First-principles data

| compound | symmetry | system | method | remark | result | measured |
|---|---|---|---|---|---|---|
| lithium beryllium antimonide (LiBeSb) | P6<sub>3</sub>mc, no. 186 | - | LAK | - | energy of formation -0.22 eV per atom | - |
| GeSn2N4 | Pm | at 4 GPa | PET-OMAD-S (machine-learned potential) | - | volume 14.2 Å³ per atom | - |
| aluminum antimonide (AlSb) | - | - | PBE | doubtful: it includes the strain energy of another functional's geometry | energy of formation -0.18 eV per atom | formation enthalpy = -0.2697 eV/atom (sphalerite, 298 K, extrapolated from 800 K with constant ΔCp, solid-electrolyte emf) |
| Ir-Co-Ni compound Ir<sub>2</sub>Co<sub>5</sub>Ni | C2/m, no. 12 | uniaxial strain ε = -1.6% along [100] | PBEsol | - | lattice constant a 8.563 Å; lattice constant b 5.156 Å; lattice constant c 4.338 Å; density 13.45 g/cm³; mean distance to the nearest neighbour 2.499 Å; shortest distance from Ir to its first shell of neighbours 2.499 Å | - |
| ordered MoVSe<sub>1.5</sub>Te<sub>2.5</sub> | - | two-dimensional (2D) nanosheet | r2SCAN | - | density of states within about 0.2 eV of the Fermi level 0.460 states/eV per atom | - |
| titanium tungsten oxide (TiWO<sub>4</sub>) | Cmmm, no. 65 | - | PBE | - | lattice constant a 6.676 Å; lattice constant b 6.917 Å; lattice constant c 2.870 Å; density 7.411 g/cm³; mean distance to the nearest neighbour 1.989 Å; shortest distance from W to its first shell of neighbours 1.968 Å | - |
| tetragonal zirconia | - | +1.5% biaxial (110) strain at constant perpendicular cell length | PBE | without LO-TO splitting | top optical phonon 602 cm⁻¹ | unstrained ZrO2 (tetragonal, P42/nmc): highest zone-centre phonon = 648 cm⁻¹ (powder, Raman spectroscopy) |
| Zn2SSe | P-4m2 | - | PBE+D4 | - | volume 21.2 Å³ per atom | - |